Calculated properties

r2SCAN+rVV10 gives orthorhombic NiTa2Se5 a volume of 22.1 Å³ per atom.

Experimentally, CsAlSi2O6 (I41/acd) has a volume of 16.21 Å³/atom (diffraction). r2SCAN predicts that CsAlSi2O6 (space group C2221) has a volume of 16.5 Å³ per atom.

r2SCAN+rVV10 gives Ba3Mn2Cd4Sb6 (space group C2/m) a volume of 31.3 Å³ per atom.

r2SCAN+rVV10 predicts that B2AsS (space group P-3m1) has a volume of 13.9 Å³ per atom.

r2SCAN+rVV10 gives MgPtTe (space group F-43m) a volume of 21.1 Å³ per atom.

r2SCAN gives Li2MgO2 (space group Pbcn) a volume of 9.5 Å³ per atom.

r2SCAN gives Rb2GeCl2F4 (space group I4/mmm) a volume of 20.4 Å³ per atom.

r2SCAN gives RhSiP (space group Pmn21) a volume of 15.0 Å³ per atom.

r2SCAN predicts that Ca2Sn5Sb (space group P4/mmm) has a volume of 26.8 Å³ per atom.

r2SCAN gives Bi2SnTe2 (space group R-3m) a volume of 33.5 Å³ per atom.

Experimentally, Sc2Si2O7 (C2/m) has a volume of 11.47 Å³/atom (diffraction). r2SCAN+rVV10 predicts that thortveitite (Sc2Si2O7) (space group C2/m) has a volume of 11.4 Å³ per atom.

In experiments on RbLuO2 (R-3m), the volume is 15.98 Å³/atom (diffraction). r2SCAN gives RbLuO2 (space group I-42d) a volume of 20.9 Å³ per atom.